Computed values

Q: What does HSE06 give for CdGeN2 (space group I-42d)?
A: The average volume per atom is 13.0 Å^3/atom.

Q: What does r2SCAN+U give for NiCr₃Ru₄(BO₃)₈ (space group R3̄)?
A: The average volume per atom is 9.0 Å^3/atom.

Q: What does r²SCAN give for pyrochlore Ca₂Ru₂O₇?
A: The average volume per atom is 12.1 Å^3/atom.

Task: estimate the r²SCAN result for La5Te4 (space group I4/m).
Answer: average volume per atom 36.7 Å^3/atom

Task: estimate the HSEsol result for Bi8Ge6O23(O2) (space group P1).
Answer: average volume per atom 15.0 Å^3/atom

Q: What does r²SCAN give for Zr₂Si₃Te (space group Cmcm)?
A: The average volume per atom is 20.0 Å^3/atom.

In experiments on TaPt2 (Cmcm), the volume is 15.90 Å³/atom (diffraction).
Q: What does r²SCAN give for the Ta-Pt compound TaPt₂ (space group P3̄m1)?
A: The average volume per atom is 16.1 Å^3/atom.

In the lab, Co2P2O7 (C2/m) shows a volume of 11.36 Å³/atom (298 K, diffraction).
Task: estimate the r2SCAN+U result for alpha-Co₂P₂O₇.
Answer: average volume per atom 11.1 Å^3/atom

Q: What does r2SCAN+rVV10 give for LiAlS₂ (lithium aluminum sulfide) (space group R3̄m)?
A: The average volume per atom is 15.7 Å^3/atom.

Task: estimate the r²SCAN result for V₅S₉ (vanadium sulfide) (space group Cm).
Answer: average volume per atom 17.9 Å^3/atom

Q: What does r2SCAN+rVV10 give for RhBiSb (rhodium bismuth antimonide) (space group P2₁/c)?
A: The average volume per atom is 23.2 Å^3/atom.

Q: What does r2SCAN+rVV10 give for Cs₂Sb₂TeS₃ (space group P1̄)?
A: The average volume per atom is 37.5 Å^3/atom.

Task: estimate the r²SCAN result for Pd5AuSn2 (space group P4/mmm).
Answer: average volume per atom 16.4 Å^3/atom

Task: estimate the r²SCAN result for Be₈Sn₅Se₁₀Cl₁₆ (space group P1̄).
Answer: average volume per atom 29.0 Å^3/atom

In experiments on Li2SiO3 (Cmc21), the volume is 9.84 Å³/atom (diffraction).
Q: What does r²SCAN give for Li2SiO3 (space group Cmc21)?
A: The average volume per atom is 9.8 Å^3/atom.

In the lab, Co3B (Pnma) shows a volume of 9.54 Å³/atom (diffraction).
Q: What does r²SCAN give for Co3B (space group I4/mcm)?
A: The average volume per atom is 9.4 Å^3/atom.